Calculated properties

When PrIr₃B₂ (P6/mmm) is calculated with r²SCAN, the ε2 at 0.5 eV excluding the intraband (Drude) term is 38, the ε2 at 0.75 eV excluding the intraband (Drude) term is 36, the ε2 at 1 eV excluding the intraband (Drude) term is 21, the ε2 at 1.25 eV excluding the intraband (Drude) term is 17, the ε2 at 1.5 eV excluding the intraband (Drude) term is 19 and the ε2 at 2 eV excluding the intraband (Drude) term is 26.
When CaMn₂O₆ (C2/m) is calculated with r2SCAN+U, the number of electrons in occupied 3d states per Mn atom is 4.8, the centre of gravity of the occupied Mn 3d states with respect to the top of the valence band is -3.73 eV, the number of electrons in occupied 2p states per O atom is 4.8 and the centre of gravity of the occupied O 2p states with respect to the top of the valence band is -2.63 eV.
When Ba₃AlAs₃ (Pnma) is calculated with r2SCAN+rVV10, the mean atomic volume is 31.9 Å^3/atom. Experimentally, Ba3AlAs3 (Cmce) has a volume of 32.33 Å³/atom (200 K, diffraction).
When NiRuRh₆ (P4/mmm) is calculated with r²SCAN, the average Bader volume of Ni is 10.5 Å^3, the average Bader volume of Ru is 13.2 Å^3 and the average Bader volume of Rh is 13.9 Å^3.